DFT results

Rb2CuMnCl6 (C2/m) / r2SCAN+U+rVV10 / formation enthalpy -1.6 eV atom⁻¹
CoCuAl3 (P3m1) / DFT-PBE / atomic volume 14 Å³ per atom
CoMnO(AsO4) (C2/c, monoclinic) / r2SCAN+U / calculated direct band gap 1.10 eV
Sn2OF5 (C2/m) / DFT-r2SCAN / calculated band gap 2.5 eV
BaCaAg2Bi2 (P-3m1, trigonal) / HSE06+D3 / calculated direct band gap 0.19 eV / density 8.17 g/cm³
cubic perovskite potassium cadmium trifluoride / DFT-r2SCAN / net magnetization 0.0 μ_B/atom
Cs2Se (P42/mnm) / DFT-PBE / density 3.07 g/cm³ / cohesive energy 2.35 eV atom⁻¹; vs observed: Cs2Se (phase not stated): density = 4.39 g/cm³ (pycnometric), cohesive energy = 2.85 eV per atom (heats of formation)
LiPN2 (I-42d) / DFT-r2SCAN / atomic volume 9 Å³ per atom; vs observed: volume = 9.31 Å³/atom (diffraction)
CaLuO2Cl (P2/m) / r2SCAN+U / calculated direct band gap 4.69 eV
Cs2AgBi (P6_3/mmc, hexagonal) / HSEsol / calculated band gap 0.0 eV
TlAuS2 (Cmcm) / DFT-HSE06 / calculated direct band gap 1.39 eV
CaNiGeH (P4/nmm, tetragonal) / DFT-r2SCAN / formation enthalpy -0.6 eV atom⁻¹
Zn2AuGaO4 (P-3m1) / DFT-r2SCAN / formation enthalpy -1.5 eV atom⁻¹
LuCo4B4 (P4_2/nmc, tetragonal) / DFT-PBE / formation enthalpy -0.5 eV atom⁻¹
Sc3MgNi2B4 (Pmmm, orthorhombic) / DFT-PBE / atomic volume 12 Å³ per atom
Cs3InH6 (I4/m, tetragonal) / DFT-r2SCAN / formation enthalpy -0.2 eV atom⁻¹